First-principles data

formula, symmetry, case, lab value, method, remark, result
Sn3Cd3Ba2Li2, No. 8, -1.5% biaxial strain in the (100) plane, -, PBEsol, "doubtful: the k-mesh, or the interpolation on it, may be too coarse", volume per atom 26.5 Å³ per atom
silica (SiO2), No. 182, +1.5% biaxial strain in the (11-20) plane, "SiO2 (P3221): optical gap = 8.5 eV (the onset of absorption, not the exciton's peak, at 80 K, by optical absorption, on a single crystal)", PBE, -, theoretical band gap 5.38 eV
hexagonal cadmium sulfide, -, "-2.4% biaxial strain in the (0001) plane, other dimensions held", unstrained CdS (P63mc): band gap = 2.42 eV, HSE06@PBE, -, theoretical direct band gap 2.064 eV
SnHf2GeO8, No. 65, "+1% biaxial strain in the (001) plane, other dimensions held", -, PBE, -, average electron effective mass 0.32 m_e
alpha-Si3N4, P31c, -, "formation enthalpy = -828.7 kJ/mol (powder, 298.15 K, fluorine combustion calorimetry)", MACE-MPA-0 (machine-learned potential), -, ΔE_f -1.16 eV atom⁻¹
rock salt potassium chloride, No. 225, -, "volume = 31.08 Å³/atom (298 K, diffraction)", PBE, -, volume per atom 32.4 Å³ per atom
YHg, Pm-3m, "+2% biaxial strain in the (001) plane, other dimensions held", -, vdW-DF-cx, -, theoretical band gap 0.00 eV
Sn2Ge2SeTe3, No. 8, +1.6% uniaxial strain along [001], -, AM05, -, average electron effective mass 0.15 m_e
AlYN2, No. 166, -, -, PBEsol, -, direction-averaged hole mass m_h (harmonic mean) 0.448 m_e; G_VRH 101.2 GPa; E_VRH 259.6 GPa; elastic stiffness coefficient c11 350.1 GPa; elastic stiffness coefficient c12 138.3 GPa
HfTiCN, No. 123, -1.6% uniaxial strain along [001], -, LDA, -, mean density of states in a window of roughly ±0.2 eV centred on E_F 0.297 states/eV per atom; Fermi velocity averaged over the Fermi surface 6.542 10⁵ m/s
Ba3GeSe4, No. 123, -, -, PET-OMAD-S (machine-learned potential), -, compression modulus 42 GPa
MgZnHf2O6, R3, -, -, r2SCAN, -, unit cell dimension a 5.258 Å; c-axis length 14.23 Å; theoretical density 7.936 g/cm^3; mean NN distance 2.020 Å; shortest O–neighbor distance in the first coordination shell 2.011 Å; longest center-to-vertex distance in the O coordination polyhedron 2.374 Å
VMnO4, No. 65, "+2% biaxial strain in the (001) plane, other dimensions held", -, PBE, -, mean density of states in a window of roughly ±0.2 eV centred on E_F 0.419 states/eV per atom; electron spin polarization in an energy window around E_F 31.44 %; highest spin moment of any atom 2.939 μ_B; E_strain 9.242 meV atom⁻¹; direction-averaged in-plane stress σ_ip (positive for tension) 7.647 GPa
Hf2SrBaO6, No. 123, -, -, LDA, -, theoretical direct band gap 3.552 eV
Al2BiLaO6, No. 121, -, -, revTPSS, -, theoretical band gap 2.60 eV
TaNbSb2O10, Pm, -, -, PET-OMAD-S (machine-learned potential), -, volume per atom 13.8 Å³ per atom
copper(I) sulfide (Cu2S), No. 224, -, "Cu2S (chalcocite, P21/c): density = 5.65 g/cm³ (typical value for natural mineral)", PBEsol, -, unit cell dimension a 4.872 Å; theoretical density 4.572 g/cm^3; mean NN distance 2.109 Å
Al3Ga2InP6, No. 6, -, -, r2SCAN, -, ΔE_f -0.60 eV atom⁻¹
TaSe4, P4/mcc, -, -, PBEsol, doubtful, mean density of states in a window of roughly ±0.2 eV centred on E_F 0.273 states/eV per atom
PbGe7, Pmm2, +1.5% shear strain between [100] and [010], -, GFN1-xTB (tight binding), -, mean density of states in a window of roughly ±0.2 eV centred on E_F 0.051 states/eV per atom; E_strain 0.400 meV atom⁻¹; τ 0.324 GPa
silver plumbite (Ag2PbO2), No. 15, "-3% uniaxial strain along [100], other dimensions held", -, HSE06@PBE, -, theoretical direct band gap 2.686 eV
Cs2TaNbO6, P4/mmm, -, -, r2SCAN, without LO-TO splitting, highest Γ-point phonon frequency 660 cm^-1
Pb2ZnSSe2, I-4m2, on the lattice of Cd2ZnSSe2, -, PBEsol0, -, theoretical direct band gap 1.246 eV
LaNdO3, P3m1, -1.6% biaxial strain in the (0001) plane, -, LDA, -, magnetic moment 0.60 μB/atom